We ran r²SCAN on TaWSi2C4 (P3m1) and found that its V/N is 12 Å³ per atom.
When monoclinic ordered Hf0.5Zr0.25Ti0.25N (Cm) (ε_biax = +3% in the (001) plane, all other strains zero) is calculated with LDA, the theoretical E_gap is 0.0 eV.
We ran HSE06@PBE on rhombohedral Al8C4S3O (R3m) and found that its theoretical Eg (direct) is 1.283 eV.
When rhombohedral TlBiSe2 (R-3m) is calculated with r²SCAN, the a-axis length is 4.277 Å, the lattice parameter c is 22.82 Å, the D_calc is 7.871 g/cm3 and the mean distance to the closest neighbouring atom is 3.046 Å. In experiments on it, a = 4.25 Å (X-ray diffraction).
We ran GGA-PBEsol on TaNbO5 (P2/m) (-0.5% biaxial strain in the (100) plane) and found that its maximum first-shell bond length around tantalum is 2.053 Å and its strain perpendicular to the (100) plane is -0.040 %.
When pyrite-type PtP2 (Pa-3) is calculated with r²SCAN, the bulk modulus K is 193 GPa.
We ran GGA-PBEsol on monoclinic MgScGaSnN4 (Pm) (ε_biax = +3.6% in the (100) plane, all other strains zero) and found that its lowest zone-centre optic mode frequency (negative when imaginary) is 104.8 1/cm.
We ran PBE0@PBE on trigonal ordered Ga0.125Al0.875N (P3m1) (at 3 GPa) and found that its theoretical Eg (direct) is 5.483 eV.
When monoclinic ordered Hf0.5Ti0.5N (C2/m) is calculated with SevenNet-l3i5 (machine-learned potential), the bulk modulus K is 275 GPa.
We ran GGA-PBEsol on trigonal Ga3P2Sb (P3m1) (in the In3P2Sb lattice) and found that its mean distance to the closest neighbouring atom is 2.555 Å and its mean bond length between the Ga site and its 4 nearest neighbours is 2.641 Å.
We ran EAM (force field) on orthorhombic PtPdCo2 (Pmmm) and found that its lowest zone-centre optic mode frequency (negative when imaginary) is 87.43 1/cm.
We ran r²SCAN on cubic Lu3ZrTe4 (Pm-3m) and found that its V/N is 27 Å³ per atom.
We ran GGA-PBE on Ru7Si4 (P-6m2) and found that its theoretical E_gap is 0.0 eV.
We ran PET-MAD-S 1.6 (machine-learned potential) on rhombohedral Ti5C2N3 (R-3m) and found that its elastic stiffness c44 is 192.1 GPa, its VRH Poisson's ratio is 0.230, its longitudinal wave speed cL in a polycrystal is 9.715 km s⁻¹, its polycrystalline shear wave velocity is 5.756 km s⁻¹ and its θD^el is 886.4 K. In experiments on Ti5C2N3 (alloy, Fm-3m), the Poisson's ratio is 0.212 (298 K, sound velocity).
When orthorhombic ordered Cd0.8Hg0.2Se0.4Te0.6 (Imm2) ((100) biaxial strain, ε = +0.5%) is calculated with GGA-PBEsol, the V/N is 32 Å³ per atom.
We ran SevenNet-l3i5 (machine-learned potential) on L11 NiCu (R-3m) and found that its ΔE (vs. P4/mmm phase) is -14.81 meV per atom.
We ran GGA-PBE on hexagonal Be3AlPBi2 (P-6m2) and found that its V/N is 20 Å³ per atom.
When tetragonal NbTeF2 (P4/mmm) ((001) biaxial strain, ε = +1.2%) is calculated with r²SCAN, the theoretical E_gap is 0.0 eV.
When tetragonal TiSi3O8 (P-4m2) (under uniaxial strain of +1% in the [001] direction) is calculated with r²SCAN, the ΔE vs. the undeformed cell is 0.419 meV per atom and the uniaxial stress σ (positive in tension) is 0.730 GPa.
We ran PBE+D3(BJ)-ATM on NbAs (P-6m2) and found that its elastic stiffness c33 is 351.5 GPa and its elastic stiffness c44 is 184.6 GPa.
When trigonal Cd4Zn2S5Te (P3m1) (at 0.5 GPa) is calculated with Stillinger-Weber (force field) (remark: without LO-TO splitting), the highest Γ-point phonon frequency is 441 1/cm.
We ran PBE+D3(BJ) on monoclinic ZnSiO3 (C2/m) and found that its D_calc is 4.429 g/cm3, its mean distance to the closest neighbouring atom is 1.710 Å, its a-axis length is 13.20 Å, its b-axis length is 2.899 Å, its lattice parameter c is 5.612 Å and its conventional-cell β is 98.88 °. In experiments on ZnSiO3 (amorphous), the density is 3.86 g/cm³ (glass).
We ran Vashishta (force field) on β-tridymite SiO2 (under uniaxial strain of -2.4% in the [11-20] direction) and found that its V/N is 17 Å³ per atom. As measured, unstrained SiO2 (P63/mmc) has a volume of 15.23 Å³/atom (diffraction).
We ran PET-MAD-S 1.6 (machine-learned potential) on rhombohedral LiAg3H4F8 (R-3m) (at 3 GPa) and found that its V/N is 12 Å³ per atom.